First-principles data

PBE predicts that FeAlNSb (space group P3m1) has an average volume per atom of 16.0 Å³ per atom.
PBE gives Ba2SrTi3O9 (space group #65) (+3% biaxial strain in the (001) plane) a m_e* of 0.62 m0.
rev-vdW-DF2 gives AlB3N4 (space group #187) (at 6 GPa) a hole conductivity effective mass (directional harmonic mean) of 1.272 m0.
LDA predicts that WMoCo3Ru3 (space group #187) (at 20 GPa) has a near-Fermi-level density of states (DOS, window half-width ≈ 0.2 eV) of 0.754 states/eV per atom.
GFN1-xTB (tight binding) gives GeSi7C8 (space group #156) a m_e* of 0.60 m0.
LDA gives MnIn2TiO6 (space group P-6m2) (-1% uniaxial strain along [11-20]) a theoretical energy band gap of 0.00 eV.
PET-OMat-S (machine-learned potential) predicts that In2GaAlN4 (space group #8) (+0.8% biaxial strain in the (001) plane) has an E_strain of 1.348 meV/atom and a mean biaxial stress (tension positive) of 2.021 GPa.
vdW-DF-cx predicts that monoclinic LiYO2 (-2.4% biaxial strain in the (001) plane) (remark: doubtful) has a hole conductivity effective mass (directional harmonic mean) of 1.399 m0.
SevenNet-0 (machine-learned potential) gives Ga6AlP2As5 (space group R3m) an average volume per atom of 22.9 Å³ per atom.
r²SCAN predicts that CaAl2HfO6 (space group #123) (on the lattice of SrAl2HfO6) (remark: doubtful) has a hole conductivity effective mass (directional harmonic mean) of 0.851 m0.
PBE predicts that potassium tetrafluoroargentate(II) (space group #65) has a ρ_calc of 3.149 g/cm^3, a mean nearest-neighbour (NN) spacing of 2.310 Å, a lattice constant a of 6.331 Å, a lattice parameter b of 11.42 Å, a c of 3.822 Å and an average distance from the K site to its 4 nearest neighbors of 2.562 Å.
HSE06@PBE gives Ge4SSe7 (space group #5) (+1.5% biaxial strain in the (010) plane, other dimensions held) a theoretical direct band gap of 2.737 eV.
HSE06@PBE gives BaCaF4 (space group P4/mmm) (on the lattice of BaSrF4) a theoretical direct band gap of 8.250 eV.
PET-OMat-S (machine-learned potential) predicts that alpha-gallium(III) nitride (at 10 GPa) has a shear modulus (VRH average) of 117.0 GPa, an E_Hill of 296.2 GPa and an enthalpy difference with respect to the P63/mmc structure of -223.5 meV/atom. Experiment gives GaN (P63mc) at ambient pressure a shear modulus of 118 GPa. Experiment gives GaN (wurtzite, P63mc) at ambient pressure a Young's modulus of 287 GPa.
LDA gives Al2CoCu (space group P4/mmm) (+2.4% uniaxial strain along [110]) (remark: without LO-TO splitting) an ω_max(Γ) of 390 cm⁻¹.
PBEsol predicts that Ca2TiMnO6 (space group #225) (remark: not the ground state; doubtful) has a hole conductivity effective mass (directional harmonic mean) of 2.568 m0.
revPBE gives Pb4S3Te (space group #8) a hole conductivity effective mass (directional harmonic mean) of 0.542 m0.
Stillinger-Weber (force field) gives tiemannite (mercuric selenide) (+2.4% biaxial strain in the (111) plane) a lowest optical phonon frequency at Γ (imaginary shown as negative) of 208.6 cm⁻¹.
PBEsol gives ScAlN2 (space group #160) (+0.75% biaxial strain in the (10-10) plane) a lowest optical phonon frequency at Γ (imaginary shown as negative) of 158.0 cm⁻¹, a mean electronic dielectric constant ε_∞ of 6.016 and a zero-frequency electronic refractive index (directional average) of 2.453.
PBEsol gives β-bismuth fluoride (+1% biaxial strain in the (001) plane) a lattice constant a of 6.822 Å, a lattice parameter b of 7.243 Å, a c of 4.352 Å, a ρ_calc of 8.216 g/cm^3, a mean nearest-neighbour (NN) spacing of 2.356 Å and a shortest Bi–neighbor distance in the first coordination shell of 2.355 Å. Measurements on BiF3 (Pnma) find a = 6.56, b = 7.017, c = 4.845 Å (powder XRD, on the paper's own axes). Measurements on unstrained BiF3 (cubic, Fm-3m) find a density of 8.3 g/cm³ (298 K).
LDA predicts that NiMoP2 (space group #194) (+1.2% uniaxial strain along [0001]) has an average volume per atom of 13.0 Å³ per atom.
GFN1-xTB (tight binding) predicts that brookite TiO2 (space group Pbca) (+0.8% biaxial strain in the (010) plane) has a theoretical energy band gap of 2.07 eV. Experimentally, unstrained TiO2 (brookite, Pbca) has a band gap of 3.2 eV (direct).
PBEsol gives CaPbZrTiO6 (space group #6) an average volume per atom of 13.3 Å³ per atom.
PBEsol gives a sheet of AlBP2 a lattice constant a of 3.478 Å, a lattice parameter b of 6.321 Å, a mean nearest-neighbour (NN) spacing of 1.963 Å and a geometric thickness (center to center of the outermost atoms) of 0.000 Å.